We ran PET-OMAD-S (machine-learned potential) on gamma-Zn$_3$P$_2$O$_8$ and found that its volume per atom is 12.3 Å3/atom. When Zn3P2O8 (C2/c) is measured, the volume is 12.80 Å³/atom (diffraction).
When rhombohedral La$_5$YO$_9$ (R3, No. 146) (under biaxial strain of +1.2% in the (0001) plane) is calculated with PBE, the volume per atom is 16.3 Å3/atom.